Simulation summary

[r2SCAN+rVV10] triclinic BePdF6 (P1): theoretical smallest valence-to-conduction band separation at the same k-point = 1.93 eV
[r2SCAN+U] monoclinic CoPdCl4 (P2_1/m): theoretical smallest valence-to-conduction band separation at the same k-point = 1.45 eV
[DFT-HSE06] NaAgO2 (P21/c): theoretical smallest valence-to-conduction band separation at the same k-point = 2.30 eV
[DFT-HSE06] trigonal CuAlS2 (P3m1): theoretical smallest valence-to-conduction band separation at the same k-point = 2.76 eV; vs measured: CuAlS2 (chalcopyrite, I-42d): band gap = 3.49 eV
[r2SCAN+U+rVV10] orthorhombic NiCl2 (Pnnm): theoretical smallest valence-to-conduction band separation at the same k-point = 2.83 eV; vs measured: NiCl2 (R-3m): band gap = 4.7 eV (single crystal, 100 K, photoconductivity)
[r2SCAN+rVV10] hexagonal Cs2PoCl6 (P6_3mc): theoretical smallest valence-to-conduction band separation at the same k-point = 3.87 eV
[DFT-HSE06] orthorhombic Li5CuO3 (Cmme): theoretical smallest valence-to-conduction band separation at the same k-point = 3.30 eV
[DFT-HSE06] monoclinic BaBiO3 (C2/m): theoretical smallest valence-to-conduction band separation at the same k-point = 1.78 eV